Calculated properties

With DFT (PBEsol), we obtain for MgHfPtZn (F-43m) (at 15 gigapascals) a volume of 15.1 Å³/atom.
Calculations on Ga3P2Sb (I-4m2) (under biaxial strain of +0.8% in the (001) plane) with PET-OMat-S (machine-learned potential) yield a volume of 23.9 Å³/atom.
With DFT (PBEsol), we obtain for Mg2HgZnTe2Se2 (Pmm2) a volume of 28.9 Å³/atom.
Calculations on RbAlBr5Cl (P1) with vdW-DF3-opt1 yield a volume of 34.4 Å³/atom.
With DFT (PBEsol), we obtain for Zr4N (Pm-3m) a volume of 18.4 Å³/atom.
Calculations on CuTlSe2 (I-42d) with DFT (r2SCAN) yield a volume of 25.7 Å³/atom. Measurements on it find a volume of 24.81 Å³/atom (diffraction).
With Hartree-Fock, we obtain for c-trizirconium tetranitride a volume of 11.7 Å³/atom. Measurements on Zr3N4 (I-43d) find a volume of 10.94 Å³/atom (diffraction).
With PET-OMat-S (machine-learned potential), we obtain for Mo3Rh (Fm-3m) a volume of 15.5 Å³/atom.
With hybrid DFT (HSE06), we obtain for In2GaAlAs3P (Cm) a volume of 24.9 Å³/atom.
Calculations on baddeleyite titanium(IV) oxide with r2SCAN+D3(BJ) yield a volume of 9.6 Å³/atom. In the lab, TiO2 (P21/c) shows a volume of 8.68 Å³/atom (diffraction).
With PET-MAD-S 1.6 (machine-learned potential), we obtain for PdPt3S4 (C2/m) a volume of 17.0 Å³/atom.
Calculations on AgAuAl2O4 (P-3m1) ((2+2) SL) with DFT (r2SCAN) yield a volume of 11.1 Å³/atom.
With DFT (r2SCAN), we obtain for Y2LuAlO (P4/mmm) a volume of 20.5 Å³/atom.
With hybrid DFT (HSE06), we obtain for In2Sb (P6_3/mmc) a volume of 27.1 Å³/atom.
With PET-OMat-S (machine-learned potential), we obtain for Co2Sn3Pb (Fmm2) a volume of 19.3 Å³/atom.
With DFT (r2SCAN), we obtain for Cs2CaCd2S4 (C2/m) (ε_[100] = -2.4%, uniaxial) a volume of 28.9 Å³/atom.
Calculations on CuAgIn4 (P4/mmm) with r2SCAN-L yield a volume of 23.0 Å³/atom.
With DFT (r2SCAN), we obtain for SiGe (Fmmm) a volume of 22.6 Å³/atom.
Calculations on gallium orthoniobate (P2_12_12) with MS1 yield a volume of 11.0 Å³/atom. Experimentally, GaNbO4 (C2) has a volume of 12.59 Å³/atom (diffraction).
Calculations on FrLiCdTeSe (C222_1) with DFT (r2SCAN) yield a volume of 32.7 Å³/atom.
With DFT (r2SCAN), we obtain for plutonium(III) chloride (P6_3/m) (under biaxial strain of +4.5% in the (0001) plane) a volume of 26.6 Å³/atom. Experiment gives unstrained PuCl3 (P63/m) a volume of 24.99 Å³/atom (diffraction).
Calculations on YCuZn (Cmcm) with r2SCAN+SOC yield a volume of 18.4 Å³/atom.
Calculations on Mn4BC (I422) with PET-OMat-S (machine-learned potential) yield a volume of 8.7 Å³/atom.
With mBEEF, we obtain for CaCoAlSi2 (I-4m2) a volume of 16.1 Å³/atom.
Calculations on Cu3Ag (I4/mmm) with TM yield a volume of 12.7 Å³/atom.
Calculations on Pb2CuO4 (I4/mmm) with TM yield a volume of 13.1 Å³/atom.
With vdW-DF-cx, we obtain for AgTeF6 (Fm-3m) (+2.4% biaxial strain in the (111) plane) a volume of 20.4 Å³/atom.
Calculations on Cs4Na2PAs (P-6m2) with DFT (r2SCAN) yield a volume of 39.9 Å³/atom.
Calculations on Sn2GaO (R3m) with vdW-DF3-opt1 yield a volume of 20.2 Å³/atom.
With PET-OMat-S (machine-learned potential), we obtain for LiTaRuSi (F-43m) a volume of 13.8 Å³/atom.
Calculations on Sr2ZnHg3Al4 (Amm2) with DFT (r2SCAN) yield a volume of 22.7 Å³/atom.
Calculations on Cd3Hg2S4Te (Imm2) (at 1 gigapascals) with DFT-LDA yield a volume of 25.8 Å³/atom.